We ran rSCAN on N substituting for O (site 2 of 4) in HfSi3O8 in P2/m (6.25% N) and found that its net magnetic moment of the simulation cell (spin only) is 1 μB and its largest on-site spin moment is 0.517 μB.

When a neutral Te vacancy (site 4 of 5) in MgZn4Te5 in Cm (30-atom cell, from the pure elements) is calculated with PBE (remark: doubtful: it includes the strain energy of another functional's geometry), the formation energy is 2.69 eV.

When the (112̄0) facet of ordered In₀.₅Ga₀.₅P in R3̄m (7.5 Å thin film) is calculated with r²SCAN, the work function Φ is 4.92 eV.

We ran r²SCAN+D3(BJ) on a nanosheet of C2 Ge1 O4 Si3 in C2 (1 layer thick) and found that its avg. NN distance rNN is 1.718 Å, its height difference Δz between the highest and lowest atoms is 3.896 Å, its length of lattice vector a is 5.925 Å and its length of lattice vector b is 5.964 Å.

We ran PBE+D3 on Hg1 Mg1 Te3 Zn1 in P3m1 (remark: doubtful: it includes the strain energy of another functional's geometry) and found that its E_f is -0.44 eV atom⁻¹.

When the (101) facet of As2 Co2 Sr1 in I4/mmm (7.4 Å thin film) is calculated with PBEsol, the magnetic moment is 0.00 μ_B/atom.

We ran LDA on a Te atom occupying an As lattice site (site 4 of 5) in ordered Ga₀.₆Al₀.₄As in Cm (substituted fraction x = 1/15) (remark: doubtful: it includes the strain energy of another functional's geometry) and found that its substitution energy is 1.01 eV.

When a neutral Si vacancy defect (site 2 of 2) in Hf1 O8 Si2 Zr1 in I4̄m2 (36-atom supercell) is calculated with PBE, the computed maximum gap around the Fermi energy is 3.764 eV and the computed E_gap (HOMO-LUMO) is 0.000 eV.

When the (11-20) surface of RbKGeF6 in P3m1 (5.9 Å film) is calculated with HSE06@PBE, the EA is 1.71 eV.

When a neutral Li vacancy defect in Li1 Zn1 in P4/mmm (32-atom supercell) is calculated with PBEsol, the mean radial displacement of the defect's first coordination shell (positive outward) is -0.218 Å and the maximum change in position of a host atom is 0.218 Å.

When a (112̄0)-oriented slab of N1 Ti1 (~7 Å thick) is calculated with PBEsol, the electronic density of states near the Fermi level (within about 0.2 eV) is 0.619 states/eV per atom, the spin polarization near the Fermi level is -4.94 % and the largest on-site spin moment is 0.308 μB.

When the (010) facet of C2 Ge1 Si2 Sn1 in Cm (3.5 Å thin film) is calculated with PBEsol (remark: doubtful: it includes the strain energy of another functional's geometry), the specific surface energy is 1.01 J m-2.

When Co1 Fe3 Ni3 in Imm2 is calculated with MACE-MPA-0 (machine-learned potential) (remark: without LO-TO splitting), the highest optical phonon frequency at Γ is 236 cm-1.

When a Si atom occupying an As lattice site (4-fold site) in As2 Cu1 Y1 in P4/nmm (substituted fraction x = 1/16) is calculated with r²SCAN (remark: doubtful: it includes the strain energy of another functional's geometry), the substitution energy is 1.33 eV.

We ran PBEsol on a neutral O vacancy defect (site 2 of 4) in ordered Hf₀.₅Zr₀.₅O₂ in Pc (24-atom supercell, referenced to the pure elements) and found that its formation energy is 6.32 eV.

We ran PET-MAD-S 1.6 (machine-learned potential) on the (111) facet of bcc W (4.6 Å thin film) and found that its specific surface energy is 3.94 J m-2. In the lab, W (Im-3m) shows a mean surface energy of 2.9 J/m² (crystal-vapour).

We ran r²SCAN on an O atom occupying a N lattice site (next to 3 Si) in ordered Sn₁.₅Si₁.₅N₄ in P6̄ (substituted fraction x = 1/16) (remark: doubtful) and found that its net magnetic moment of the simulation cell (spin only) is 0.184 μB and its largest on-site spin moment is 0.009 μB.

When ordered AlSb₀.₆As₀.₄ in Imm2 is calculated with HSE06@PBE, the computed band gap is 1.55 eV.

When a Ti atom occupying a Zr lattice site in Ni4 Zn1 Zr1 in F4̄3m (substituted fraction x = 1/4) is calculated with PBEsol, the length of lattice vector a is 6.650 Å, the average of the 16 shortest interatomic distances from the doping site is 2.753 Å and the per-atom volume change ΔV/V0 is -1.395 %.

When Ta substituting for Hf in HfNbC2 in P4/mmm (1 in 8) is calculated with PBEsol, the electronic density of states near the Fermi level (within about 0.4 eV) is 0.287 states/eV per atom.

We ran r²SCAN on In1 Li1 O2 in I4₁/amd and found that its computed maximum gap around the Fermi energy is 2.351 eV and its computed E_gap (HOMO-LUMO) is 2.351 eV. In experiments on it, the band gap is 4.0 eV (tetragonal, powder, UV-vis diffuse reflectance).

When NiNb2S5 in Cmcm is calculated with PBEsol, the electronic density of states near the Fermi level (within about 0.4 eV) is 0.281 states/eV per atom.

When a neutral Au-on-Li antisite in AuLiZn2 in Fm-3m (32-atom cell, from the pure elements) is calculated with PBE+D3(BJ) (remark: doubtful: it includes the strain energy of another functional's geometry), the formation energy is 0.76 eV.

We ran LDA on the (110) surface of zinc-blende SiGe in F-43m (9.9 Å film, hydrogen-capped) and found that its EA is 3.26 eV.

When a nanosheet of Mo1 Te2 in P2₁/m (3 monolayers) is calculated with PBE+D3(BJ), the cleavage energy is 0.61 J m-2.

When Pt1 Te1 in R3̄m is calculated with PBE, the electronic density of states near the Fermi level (within about 0.2 eV) is 0.473 states/eV per atom and the mean magnitude of the group velocity on the Fermi surface is 7.738 10⁵ m/s.

When hcp Ni in P63/mmc is calculated with EAM (force field), the atomic volume is 10.7 Å^3/atom. When Ni (Fm-3m) is measured, the volume is 10.94 Å³/atom (293 K, diffraction).

We ran LDA on Ti1 W2 in C2/m and found that its electronic density of states near the Fermi level (within about 0.2 eV) is 0.902 states/eV per atom.

We ran PBE on the (010) facet of Ge1 Sc2 Se2 Te2 in Imm2 (8.5 Å thin film) and found that its ionization energy is 4.71 eV.

When the (001) facet of Cd1 Na2 S4 Sn1 in I4̄2m (13.1 Å thin film) is calculated with PBEsol, the specific surface energy is 0.74 J m-2.

When the (010) facet of Al1 B3 N2 P2 in Cm (6.1 Å thin film) is calculated with HSE06@PBE, the computed min. direct gap is 2.056 eV.

We ran r²SCAN on the (001) facet of ZrSi2-type HfGe₂ (5.6 Å thin film) and found that its work function Φ is 4.29 eV.